hafnia (HfO2) (P4_2/nmc), +2.25% biaxial strain in the (001) plane, other dimensions held; PET-OMAD-S (machine-learned potential); strain energy: 19.59 meV/atom; average in-plane normal stress (+ tensile, − compressive): 12.43 GPa
WGeSi (Amm2), +1% uniaxial strain along [010]; r2SCAN; strain energy: 1.711 meV/atom; axial stress under uniaxial loading (tensile positive): 4.067 GPa
MgZn3P2S (P4/mmm); PBE; volume: 19.1 Å3/atom
Ag5In3Bi4 (Pmm2); PBEsol; ρ: 9.949 g/cm^3; mean NN distance: 2.996 angstrom; lattice constant a: 4.271 angstrom; lattice parameter b: 4.278 angstrom; lattice parameter c: 15.71 angstrom; d_avg (Bi site to first-shell neighbours): 3.144 angstrom
MgCaAl4O8 (F-43m); PBEsol; E_f: -3.05 eV per atom
γ-silicon nitride (Fd-3m), at 4 GPa; GFN1-xTB (tight binding); direction-averaged hole mass m_h (harmonic mean): 0.902 m0
nickel monosulfide (NiS) (Fm-3m); PBEsol; density of states within about 0.2 eV of the Fermi energy: 0.712 states/eV per atom; ⟨v_F⟩: 6.553 10⁵ m/s
La2MoO6 (I-42m); r2SCAN; computed energy gap: 3.86 eV [measured: band gap = 3.65 eV (powder, absorption edge from reflection spectrum)]
hexagonal WO3 (P6/mmm); PBE; computed energy gap: 0.59 eV [measured: WO3 (hexagonal, P6/mmm): band gap = 2.74 eV (nanostructure, UV-vis diffuse reflectance)]
BiSbTe3 (R3m); PET-OMAD-S+D3(BJ) (machine-learned potential); G_VRH: 19.79 GPa; modulus of elasticity (Hill average): 51.70 GPa; C11: 70.02 GPa; C12: 23.81 GPa; C13: 38.28 GPa; C33: 59.97 GPa
Sb2SSeTe (R3m), +1.5% biaxial strain in the (0001) plane; PBE+D3(BJ); lattice constant a: 4.119 angstrom; lattice parameter c: 27.75 angstrom; ρ: 5.892 g/cm^3; mean NN distance: 2.870 angstrom; minimum first-shell coordination distance d_min of S: 2.728 angstrom; longest S–neighbour distance in the first coordination sphere: 2.728 angstrom
HfZr2Ta3N6 (Pmm2), +1% biaxial strain in the (010) plane, other dimensions held; PBE; mean NN distance: 2.237 angstrom; minimum first-shell coordination distance d_min of Ta: 2.201 angstrom; longest Ta–neighbour distance in the first coordination sphere: 2.320 angstrom
Co2NiAg (Pmm2); r2SCAN; magnetic moment per atom: 1.10 μ_B/atom
ZrN (P63/mmc); MS2; E_f: -1.84 eV per atom [measured: ZrN (Fm-3m): formation enthalpy = -87 kcal/mol (298 K)]
ZrTi2N3 (Immm); PBEsol; lattice constant a: 3.059 angstrom; lattice parameter b: 4.350 angstrom; lattice parameter c: 9.197 angstrom; ρ: 6.214 g/cm^3; mean NN distance: 2.120 angstrom
NaCr6Ag2O12 (P-3); PBE+U; volume: 10.8 Å3/atom
CaCdHg6S8 (P-42m), at 2 GPa; HSE06@PBE; computed energy gap: 1.08 eV
IrPtGeSi (Pm), -3% biaxial strain in the (001) plane; PBE; volume: 15.2 Å3/atom
Pd2AgCu (Fm-3m); PBE (remark: doubtful); density of states within about 0.2 eV of the Fermi energy: 0.524 states/eV per atom
Sr3Zr3In2N2 (P-4m2), +1.2% biaxial strain in the (001) plane; PBE; density of states within about 0.2 eV of the Fermi energy: 0.582 states/eV per atom
Y6ScInN8 (P2/m), +1% biaxial strain in the (001) plane, other dimensions held; PBE; computed E_g^dir: 0.525 eV
Bi2SeTe2, two-dimensional structure; PBEsol; lowest zone-center optical phonon frequency (negative if imaginary): 37.76 cm⁻¹
ordered AlSe0.5S0.5 (P-6m2), +0.75% biaxial strain in the (0001) plane; revPBE+D3(BJ); strain energy: 1.016 meV/atom; average in-plane normal stress (+ tensile, − compressive): 0.980 GPa
ordered Sr0.5Ca0.5RuO3 (Imm2), -1% uniaxial strain along [100]; WC; density of states within about 0.2 eV of the Fermi energy: 0.519 states/eV per atom; spin polarization P close to the Fermi level: -29.31 %; largest single-site spin moment (m_max): 1.212 Bohr magnetons